Calculated properties

PBE gives Li$_{12}$Cl$_{9}$IBr$_{2}$ (space group C2/m) a volume per atom of 18.5 Å³ per atom.

When SrGe2 (P-3m1) is measured, the volume is 25.11 Å³/atom (diffraction). PBE gives SrGe2 (space group P-3m1) a volume per atom of 26.0 Å³ per atom.

PBEsol gives ZnSiAsBi (space group R3m) a volume per atom of 25.6 Å³ per atom.

r2SCAN predicts that ScIn$_{2}$Al$_{3}$Mg$_{3}$O$_{12}$ (space group Cm) has a volume per atom of 11.0 Å³ per atom.

Experiment gives VMn (Pm-3m) a volume of 12.19 Å³/atom (diffraction). MACE-MPA-0 (machine-learned potential) predicts that B2 VMn has a volume per atom of 11.9 Å³ per atom.

r2SCAN gives Mg2Mn3O8 (space group C2/m) a volume per atom of 10.1 Å³ per atom.

MACE-MPA-0 (machine-learned potential) predicts that ordered InP$_{0.8}$As$_{0.2}$ (space group R3m) has a volume per atom of 27.3 Å³ per atom.

PBE gives YLuTa$_{2}$O$_{8}$ (space group P2) a volume per atom of 12.5 Å³ per atom.

r²SCAN+D4 gives Cu$_{4}$OS (space group P-43m) a volume per atom of 15.6 Å³ per atom.

PBEsol predicts that NiCu (space group C2/m) has a volume per atom of 10.8 Å³ per atom.

PBE predicts that CaPd2Ge2 (space group I4/mmm) has a volume per atom of 19.3 Å³ per atom.

Experimentally, ZrAl3 (I4/mmm) has a volume of 17.34 Å³/atom (diffraction). PBE gives D023 ZrAl$_{3}$ (space group I4/mmm) a volume per atom of 17.5 Å³ per atom.

Experiment gives LiNbO3 (R3c) a volume of 10.62 Å³/atom (diffraction). PBE gives ferroelectric LiNbO$_{3}$ (space group R3c) a volume per atom of 10.9 Å³ per atom.

MEAM (force field) gives CoCu (space group C2/m) a volume per atom of 11.6 Å³ per atom.

MACE-MPA-0 (machine-learned potential) gives MgZnSnO$_{4}$ (space group Pmc2$_{1}$) a volume per atom of 11.9 Å³ per atom.

MACE-MPA-0 (machine-learned potential) predicts that CdZn$_{2}$O$_{3}$ (space group P31m) has a volume per atom of 13.8 Å³ per atom.

MACE-MPA-0 (machine-learned potential) predicts that Bi$_{4}$O$_{4}$TeSe (space group Cmmm) has a volume per atom of 19.8 Å³ per atom.

PBEsol predicts that ZrTiO4 (space group I-4m2) has a volume per atom of 12.8 Å³ per atom.

MEAM (force field) predicts that B2 TiCo (space group Pm-3m) has a volume per atom of 12.5 Å³ per atom.

PBEsol gives ordered Si$_{0.5}$Ge$_{0.5}$O$_{2}$ (space group P2$_{1}$) a volume per atom of 15.6 Å³ per atom.

PBE predicts that ordered PtGe$_{0.25}$Si$_{0.75}$ (space group Pm) has a volume per atom of 15.8 Å³ per atom.

PBE predicts that VNiF (space group R3m) has a volume per atom of 11.7 Å³ per atom.

PET-OMat-S (machine-learned potential) predicts that Cu4In3Sn (space group Pmm2) has a volume per atom of 18.3 Å³ per atom.

PBEsol gives Cu4BiP3S4 (space group Pm) a volume per atom of 18.6 Å³ per atom.

optB88-vdW gives PbSi$_{3}$C$_{3}$Sn (space group R3m) a volume per atom of 15.7 Å³ per atom.

SevenNet-l3i5+D3(BJ) (machine-learned potential) gives MgCdO2 (space group P-4m2) a volume per atom of 14.2 Å³ per atom.

SevenNet-0+D3(BJ) (machine-learned potential) gives Bi$_{2}$TaSbO$_{8}$ (space group Cm) a volume per atom of 13.7 Å³ per atom.

PET-OMat-S (machine-learned potential) predicts that Pt$_{2}$Ni$_{2}$SiGe$_{3}$ (space group I4mm) has a volume per atom of 14.6 Å³ per atom.

LDA predicts that YBiI$_{6}$ (space group R3) has a volume per atom of 39.8 Å³ per atom.

PBE+D3 predicts that Janus SnSSe (space group P3m1) has a volume per atom of 24.9 Å³ per atom.

SevenNet-l3i5+D3(BJ) (machine-learned potential) gives In3Ga3S2Se4 (space group Cm) a volume per atom of 26.0 Å³ per atom.

In the lab, Cu (Fm-3m) shows a volume of 11.81 Å³/atom (diffraction). PBE gives fcc Cu a volume per atom of 12.1 Å³ per atom.